Simulation summary

Within HSE06@PBE, KMgHBr$_2$ (No. 47) (keeping the RbMgHBr$_2$ lattice) is found to have a calculated band gap of 5.11 eV.
HgNiO$_2$ (No. 166) was studied in DFT-PBEsol, where its density of states within about 0.2 eV of the Fermi level equals 0.495 states/eV per atom and its mean Fermi velocity equals 3.076 10⁵ m/s.
Within MACE-MPA-0 (machine-learned potential), TiCoCuAl (Pmm2) is found to have a volume of 13.3 Å³ per atom.
AlBN2 (P3m1) (-3% biaxial strain in the (0001) plane) was studied in WC, where its energy relative to the unstrained cell equals 29.07 meV/atom and its mean in-plane stress, positive in tension equals -20.06 GPa.
SrZrCO (No. 156) was studied in MACE-MPA-0 (machine-learned potential), where its formation energy equals -1.49 eV per atom.
Ga$_2$Al$_2$N$_3$P (No. 6) was studied in PET-OMat-S (machine-learned potential), where its shear modulus (Hill average) equals 82.36 GPa and its Young's modulus (Hill average) equals 205.1 GPa.
SnO (No. 31) (applied [001]–[100] shear of +1.8%) was studied in PBE+D3(BJ), where its mean distance to the nearest neighbour equals 2.154 Å, its shortest distance from Sn to its first shell of neighbours equals 2.154 Å and its longest distance from Sn to its first shell of neighbours equals 2.171 Å.
AlSb (F-43m) (on the lattice of GaSb) was studied in WC, where its calculated band gap equals 1.18 eV. In the lab, unstrained AlSb (sphalerite, F-43m) shows a band gap of 1.6 eV (298 K).
Sr$_2$PbTiO$_6$ (No. 225) was studied in DFT (r2SCAN), where its calculated band gap equals 2.31 eV.
Within DFT (LDA), CdSb (No. 225) is found to have a density of states within about 0.2 eV of the Fermi level of 0.500 states/eV per atom and a mean Fermi velocity of 11.24 10⁵ m/s.
Sr$_3$Re$_2$FeO$_9$ (No. 186) was studied in PBE+U, where its volume equals 13.1 Å³ per atom.
PbHgSSe (No. 25) was studied in DFT-PBE, where its formation energy equals -0.26 eV per atom.
KYTi$_2$O$_6$ (No. 121) was studied in AM05, where its calculated smallest direct gap equals 2.080 eV.
Within DFT (r2SCAN), Zn$_2$SnO$_4$ (No. 55) is found to have a volume of 11.6 Å³ per atom.
Within DFT-PBE, Lu4NiGa12 (Im-3m) is found to have a volume of 18.1 Å³ per atom.
Within DFT-PBEsol, NaMnAs (P4/nmm) is found to have a shear modulus (Hill average) of 28.90 GPa, a Young's modulus (Hill average) of 70.34 GPa, a largest spin moment on one atom of 3.321 μB, a Poisson's ratio (Hill average) of 0.217 and a longitudinal speed of sound in a polycrystal of 4.240 km/s. Experiment gives NaMnAs (P4/nmm) an ordered moment of 4.01 μB (powder, for Mn, 14 K, neutron diffraction).
WReS3Te (P21/m) was studied in vdW-DF-C09, where its volume equals 19.0 Å³ per atom.
BaSrCuO$_3$ (No. 44) was studied in DFT-PBEsol, where its formation energy equals -2.08 eV per atom.
2H-MoTe$_2$ (No. 194) ((0001) biaxial strain, ε = -1.5%) was studied in DFT (LDA), where its electron effective mass equals 0.44 electron masses.
Bi2O3 (Fd-3m) was studied in r2SCAN+rVV10, where its volume equals 17.3 Å³ per atom. In the lab, Bi2O3 (P-421c) shows a volume of 16.91 Å³/atom (diffraction).
Within PBE+D3(BJ), CdTe$_5$ (No. 53) (-0.5% axial strain in the [010] direction) is found to have a volume of 30.8 Å³ per atom.
IrMn (No. 123) was studied in PET-OMat-S (machine-learned potential), where its volume equals 13.3 Å³ per atom. In the lab, it shows a volume of 13.53 Å³/atom (diffraction).
WTi$_3$Se$_5$TeS$_2$ (No. 156) (applied [1$\bar{1}$00]–[0001] shear of +4.5%) was studied in vdW-DF, where its density of states within about 0.4 eV of the Fermi level equals 0.368 states/eV per atom.
Sb$_2$SeTe$_2$ (No. 12) ((001) biaxial strain, ε = +1%) was studied in DFT-PBEsol, where its energy relative to the unstrained cell equals 0.953 meV/atom and its mean in-plane stress, positive in tension equals 0.530 GPa.